Simulation summary

[r²SCAN] Ni2Ir (Cmcm): theoretical density = 14.39 g/cm³, decomposition energy (negative if stable) = 47 meV per atom, cohesive energy E_c = 5.44 eV atom⁻¹, DOS at E_F = 1.28 per eV per atom
[r2SCAN+rVV10] orthorhombic ScGeTe4 (Cmc21, No. 36), neutral Te vacancy: vacancy-induced change in total magnetic moment = 0.00 Bohr magnetons
[PBEsol] monoclinic ordered Hf1.5Zr0.5N (C2/m, No. 12): bulk modulus B_0 = 176 GPa
[r²SCAN] CeNiCuGe2 (P4/nmm) (remark: the magnetic order is undecided): total magnetic moment per atom = 0.00 Bohr magnetons per atom
[r²SCAN] VO (C2/m): theoretical density = 5.41 g/cm³, cohesive energy E_c = 5.99 eV atom⁻¹, DOS at E_F = 0.39 per eV per atom [measured: VO (Fm-3m): cohesive energy = 1195 kJ/mol (heats of formation); VO (rock-salt, Fm-3m): density = 5.55 g/cm³ (298 K, highly defective lattice with vacancies, pyknometry)]
[r²SCAN] hexagonal Cu3In (P63/mmc, No. 194): volume = 13.8 Å^3/atom
[r²SCAN] trigonal TbAl2Si2 (P-3m1, No. 164): volume = 20.0 Å^3/atom [measured: volume = 20.00 Å³/atom (diffraction)]
[HSE06] monoclinic Ga4SnO8 (C2/m, No. 12): computed band-gap energy = 4.11 eV